First-principles data

formula, space group, system, method, remark, result, experiment
InYSi2O7, C2, -, SevenNet-l3i5 (machine-learned potential), -, enthalpy of formation -2.73 eV per atom, -
calcite-type ScBO3, -, strained +3.6% in shear between [0001] and [1-100], revPBE, doubtful, electron effective mass 1.56 m_0, -
GeSb2Se2Te2, I-4m2, -, DFT-r2SCAN, -, unit cell dimension a 5.931 angstrom; lattice parameter c 11.33 angstrom; D_calc 6.077 g/cm³; mean NN distance 2.883 angstrom; minimum first-shell coordination distance d_min of Se 2.802 angstrom; longest center-to-vertex distance in the Se coordination polyhedron 2.966 angstrom, -
BiSbTe3, R3m, uniaxially strained by -3% along [11-20], SevenNet-0+D3(BJ) (machine-learned potential), -, mean atomic volume 32.2 Å3/atom, -
AlB3P4, P-43m, -, PBE0, -, theoretical energy gap 2.31 eV, -
calcite-type NaNO3, -, -, DFT-PBE, -, unit cell dimension a 5.163 angstrom; lattice parameter c 17.04 angstrom; D_calc 2.153 g/cm³; mean NN distance 1.503 angstrom; minimum first-shell coordination distance d_min of N 1.268 angstrom; longest center-to-vertex distance in the N coordination polyhedron 1.268 angstrom, "a = 5.06, c = 16.81 Å (nitratine, calcite type), density 2.261 g/cm³ (soda-niter)"
MnPt2Ni3, P4/mmm, -, PET-OMat-S (machine-learned potential), -, elastic tensor component C44 102.0 GPa, -
Cu2LiNaTe2, P-3m1, -, DFT-PBE, -, unit cell dimension a 4.376 angstrom; lattice parameter c 7.777 angstrom; D_calc 5.307 g/cm³; mean NN distance 2.772 angstrom, -
PtRb2S2, Immm, uniaxially strained by -2.4% along [100], DFT-PBE, -, static dielectric constant κ 9.4, -
Ti2PbSrO6, I-42m, -, GLLB-SC, -, theoretical energy gap 3.42 eV, Pb0.5Sr0.5TiO3 (alloy): optical gap 3.55 eV (film)
ZnS, P63/mmc, starting prototype: NiAs, PET-MAD-S 1.6+D3(BJ) (machine-learned potential), -, enthalpy of formation -0.76 eV per atom, ZnS (F-43m): formation enthalpy -206.1 kJ/mol
WHfN2, P-6m2, uniaxially strained by -2.4% along [0001], DFT-r2SCAN, -, D(E) averaged from about 0.2 eV below to about 0.2 eV above E_F 0.369 states/eV per atom, -
Sn2MnBa, I4/mmm, -, DFT-PBEsol, -, D_calc 6.092 g/cm³; mean NN distance 2.971 angstrom; unit cell dimension a 4.401 angstrom; lattice parameter c 24.19 angstrom; mean distance d_avg of the 4 nearest atoms from the Sn site 2.878 angstrom, -
PdCs2C2, P-3m1, P = 1 GPa, PET-OMat-S (machine-learned potential), -, lowest ω_opt(Γ) (< 0 if imaginary) 26.09 cm⁻¹, -
SnZnNb6, Pm-3, -, DFT-PBE, "doubtful: the k-mesh, or the interpolation on it, may be too coarse", D(E) averaged from about 0.2 eV below to about 0.2 eV above E_F 1.530 states/eV per atom, -
TiAl2BaO6, R32, -, DFT-PBE, -, enthalpy of formation -2.62 eV per atom, -
AgNa3H4O4, Cm, -, DFT-PBEsol, -, electron effective mass 0.41 m_0, -
Ta2O5, Pmmn, (100) in-plane biaxial strain of -2%, DFT-PBE, -, strain energy 15.02 meV per atom; direction-averaged in-plane stress σ_ip (positive for tension) -9.060 GPa, -
AlGa2As3, I-4m2, (001) in-plane biaxial strain of +3%, HSE06@PBE, -, theoretical lowest direct bandgap 0.832 eV, -
TaWCN, P31m, -, PET-OMAD-S (machine-learned potential), -, lowest ω_opt(Γ) (< 0 if imaginary) 151.9 cm⁻¹, -
PbTiBa2O6, P4/mmm, -, revPBE, doubtful: it includes the strain energy of another functional's geometry, enthalpy of formation -2.15 eV per atom, -
CsCl-type RbCl, -, (110) in-plane biaxial strain of +0.5%, HSE06@PBE, -, theoretical energy gap 6.40 eV, "unstrained RbCl (rocksalt, Fm-3m): band gap 8.2 eV (80 K, direct, Γ15(3/2)-Γ1 interband threshold, optical absorption)"
AlInAsP, Pmm2, -, PBE0@PBE, -, theoretical lowest direct bandgap 2.238 eV, -
Lu2Si2O7, Fd-3m, uniaxially strained by -1% along [110], DFT-PBEsol, -, strain energy 1.235 meV per atom; axial stress under uniaxial loading (tensile positive) -3.661 GPa, -